DFT results

Formula & Symmetry & System & lab value & Theory & Remark & Cell volume per atom [A^3/atom] \\
\hline
cubic zirconium nitride & - & - & volume 11.99 Å³/atom (diffraction) & revPBE & - & 12.3 \\
PbVGe$_2$ & P3m1 & - & - & PET-OMat-S (machine-learned potential) & - & 23.7 \\
Sc$_2$AlGaN$_4$ & P$\bar{1}$ & P$\bar{1}$-ordered, unlike-pair fraction 80% & - & PET-OMat-S (machine-learned potential) & - & 10.4 \\
Ga$_3$BAs$_3$Sb & Cm & - & - & PET-OMat-S+D3(BJ) (machine-learned potential) & - & 21.8 \\
rock-salt hafnium carbide & Fm$\bar{3}$m & - & - & optB88-vdW & - & 12.6 \\
TlCdFeF6 & P-31c & - & - & PBE+U & - & 15.8 \\
VTi$_3$Si$_2$Ge$_2$ & Pmmm & - & - & PET-MAD-S 1.6 (machine-learned potential) & - & 14.7 \\
bridgmanite (MgSiO3) & Pnma & - & volume 8.13 Å³/atom (diffraction) & MACE-MPA-0 (machine-learned potential) & - & 8.4 \\
Ga$_2$NP & R3m & - & - & GGA-PBE & - & 16.2 \\
AlGa3N2Sb2 & Cm & at 1.5 GPa & - & GGA-PBEsol & - & 17.3 \\
Mn$_2$CoNi & P4/mmm & - & - & SevenNet-l3i5 (machine-learned potential) & - & 11.9 \\
La$_2$AuGe$_3$Si$_3$ & Amm2 & - & - & GGA-PBEsol & - & 21.0 \\
L10 PtFe & P4/mmm & - & volume 13.80 Å³/atom (diffraction) & optB86b-vdW & not the ground state; doubtful: the run may have ended in a false, metastable or unconverged electronic or spin state & 13.6 \\
germane & Cmcm & - & - & GGA-PBEsol & - & 7.9 \\
Hf$_3$Nb$_3$Al$_2$C$_4$ & P3m1 & under 4 GPa & - & SevenNet-0 (machine-learned potential) & - & 14.3 \\
zinc sulfide & R3m & - & ZnS (4-layer polytype, P63mc): volume 19.81 Å³/atom (diffraction) & GGA-PBE & - & 20.2 \\
ThCN & C2/m & (100) plane strained biaxially by -1% & - & GGA-PBEsol & - & 16.3 \\
Ti$_2$MoVSi$_4$ & Pmmm & - & - & PET-OMAD-S (machine-learned potential) & - & 13.8 \\
SnSiO4 & F-43m & - & - & MACE-MPA-0+D3(BJ) (machine-learned potential) & - & 22.8 \\
SiGe2N4 & I-42d & -0.5% biaxial strain in the (001) plane & - & GGA-PBEsol & - & 10.7 \\
C15 MgZn$_2$ & Fd$\bar{3}$m & - & MgZn2 (P63/mmc): volume 16.23 Å³/atom (diffraction) & GGA-PBEsol & - & 15.9 \\
VW & Cmmm & (001) plane strained biaxially by +2% & - & revPBE & - & 15.3 \\
tetragonal W2NbGeSi5 & I4mm, #107 & - & - & rSCAN & - & 14.1 \\
BiScAl2O6 & I-42m & at 16 GPa & - & GGA-PBEsol & - & 9.4 \\
MgHgZn2Te4 & P-4m2 & -1.5% uniaxial strain along [100] & - & r²SCAN & - & 31.3 \\
MoReSe$_4$ & Cm & - & - & optB88-vdW & - & 21.3 \\
NbTa & P4/mmm & - & - & GGA-PBEsol & - & 18.0 \\
Cd$_3$CS & Pmmm & - & - & DFT-LDA & - & 19.3 \\
Pb3Si5Ge8 & Pmm2 & - & - & PET-MAD-S 1.6 (machine-learned potential) & - & 25.0 \\
Ca$_3$O$_2$Se & I4/mmm & - & - & GGA-PBEsol & - & 18.2 \\
AlBN2 & R3m & - & - & GGA-PBEsol & - & 8.2 \\
InLiH$_2$F$_2$ & R3m & under 8 GPa & - & GGA-PBEsol & - & 9.7 \\